Calculated properties

Cd2SSe(11-20) (P3m1, #156), film 8.6 angstroms in thickness by revPBE+D3(BJ) (remark: doubtful: it includes the strain energy of another functional's geometry) -> E_surf 0.49 J/m^2
Al2As5Ga3(100) (Imm2, #44), film 6.1 angstroms in thickness by SCAN (remark: doubtful: it includes the strain energy of another functional's geometry) -> E_surf 0.83 J/m^2
Al3As3Ga2P2(100) (Imm2, #44), film 8.0 angstroms in thickness by DFT (r2SCAN) (remark: doubtful: it includes the strain energy of another functional's geometry) -> E_surf 0.86 J/m^2
Cd2S3Se2Zn3(11-20) (R3m, #160), film 5.9 angstroms in thickness by PET-OMat-S (machine-learned potential) -> E_surf 0.33 J/m^2
ClHLi2(10-10) (R-3m, #166), film 5.8 angstroms in thickness by MACE-MPA-0 (machine-learned potential) -> E_surf 0.18 J/m^2
BiSb(11-20) (R3m, #160), film 6.7 angstroms in thickness by PET-MAD-S 1.6 (machine-learned potential) -> E_surf 0.58 J/m^2
Ge4Se3Sn2Te3(010) (Cm, #8), film 12.5 angstroms in thickness by DFT-PBE (remark: doubtful: it includes the strain energy of another functional's geometry) -> E_surf 0.17 J/m^2
wurtzite InP(10-10), film 3.6 angstroms in thickness by DFT-PBE -> E_surf 0.40 J/m^2 [measured: InP (F-43m): surface energy 0.86 J/m² ((110) face, fracture surface energy)]
Ca2Sn (Pnma), (001) surface, 19.2 Å film by PET-OMAD-S (machine-learned potential) -> E_surf 0.96 J/m^2
L10 FeNi(110) (P4/mmm, #123), film 3.5 angstroms in thickness by DFT-PBE (remark: doubtful: it includes the strain energy of another functional's geometry) -> E_surf 2.32 J/m^2
Pb3Se2Te (P21/m), (010) surface, 8.8 Å film by DFT-PBEsol -> E_surf 0.35 J/m^2
AlAs2In2Sb(11-20) (P3m1, #156), film 4.3 angstroms in thickness by DFT-PBEsol -> E_surf 0.43 J/m^2
MgO2Zn(11-20) (R-3m, #166), film 5.9 angstroms in thickness by MACE-MPA-0 (machine-learned potential) -> E_surf 1.66 J/m^2
Cd3S5Zn2(010) (Cm, #8), film 8.1 angstroms in thickness by DFT-PBE -> E_surf 0.34 J/m^2
Cs2S3(100) (Cmc21, #36), film 7.8 angstroms in thickness by PET-MAD-S 1.6 (machine-learned potential) -> E_surf 0.20 J/m^2
Al3Au3Ni2(110) (P4mm, #99), film 4.6 angstroms in thickness by DFT-PBEsol -> E_surf 1.09 J/m^2
Cd2HgSeTe2(11-20) (P3m1, #156), film 6.7 angstroms in thickness by PET-MAD-S 1.6 (machine-learned potential) -> E_surf 0.28 J/m^2
HNi(001) (Fm-3m, #225), film 7.3 angstroms in thickness by MACE-MPA-0 (machine-learned potential) -> E_surf 2.46 J/m^2
NiPdSi2(010) (Pmn21, #31), film 5.4 angstroms in thickness by DFT (r2SCAN) -> E_surf 1.82 J/m^2
C2NbZr(11-20) (R-3m, #166), film 4.8 angstroms in thickness by DFT-PBE (remark: doubtful: it includes the strain energy of another functional's geometry) -> E_surf 3.22 J/m^2
fluorite-type Al2Pt(111), film 10.2 angstroms in thickness by revPBE -> E_surf 1.14 J/m^2
N2SrZn2(110) (P2/m, #10), film 5.1 angstroms in thickness by vdW-DF (remark: doubtful: it includes the strain energy of another functional's geometry) -> E_surf 0.41 J/m^2
Ru(110) (Fm-3m, #225), film 9.3 angstroms in thickness by PET-MAD-S 1.6 (machine-learned potential) -> E_surf 2.99 J/m^2
As5Ga3In2(11-20) (R3m, #160), film 6.3 angstroms in thickness by SevenNet-l3i5 (machine-learned potential) -> E_surf 0.48 J/m^2
zinc blende InSb(110), film 11.7 angstroms in thickness by DFT-PBE -> E_surf 0.36 J/m^2
orthorhombic GeMgN2(100), film 11.0 angstroms in thickness by PET-OMat-S (machine-learned potential) -> E_surf 1.59 J/m^2
AlGaSb2(11-20) (R3m, #160), film 8.8 angstroms in thickness by MACE-MPA-0+D3(BJ) (machine-learned potential) -> E_surf 0.69 J/m^2
Nb2O5(010) (Pmmn, #59), film 13.0 angstroms in thickness by MACE-MPA-0 (machine-learned potential) -> E_surf 0.69 J/m^2
α-Fe(001), film 5.7 angstroms in thickness by DFT-PBE -> E_surf 2.54 J/m^2 [measured: Fe (Im-3m): mean surface energy 2.475 J/m² (extrapolated to 0 K, from the liquid's surface tension)]
L12-ordered Fe3Pt(111), film 8.5 angstroms in thickness by WC (remark: doubtful: it includes the strain energy of another functional's geometry) -> E_surf 2.20 J/m^2
NiRuSi2(100) (P21, #4), film 13.7 angstroms in thickness by optB88-vdW (remark: doubtful: it includes the strain energy of another functional's geometry) -> E_surf 2.57 J/m^2
α-CuInSe2(110), film 8.3 angstroms in thickness by DFT-PBE -> E_surf 0.32 J/m^2